* L12 Pt3Sn: LDA formation energy -0.39 eV per atom; vs experiment: formation enthalpy -200.8 kJ/mol (298 K, direct calorimetry)
* Hg3Ag in Cmmm, #65: PET-OMat-S (machine-learned potential) formation energy 0.09 eV per atom
* Li3Ga in Fm-3m, -1.2% biaxial strain in the (110) plane: HSE06 lowest optical phonon at the zone centre (negative if imaginary) 206.1 cm⁻¹
* BeMgGeTe4 in I-4, #82: r2SCAN formation energy -0.42 eV per atom
* Co2IrSi3 in P4/mmm, #123: r2SCAN (remark: without LO-TO splitting) highest zone-center phonon 444 cm⁻¹
* AcF2I in P-3m1, -1.6% uniaxial strain along [1-100]: HSE06+D3(BJ) volume 23.1 Å³ per atom
* Hf2TiMnAl3 in P6mm, #183: PBEsol+DMFT computed band gap 0.00 eV
* LaHg3Al in I4mm, #107, (001) biaxial strain, ε = -0.5%: SevenNet-l3i5 (machine-learned potential) energy relative to the unstrained cell 0.186 meV/atom, mean in-plane stress, positive in tension -0.246 GPa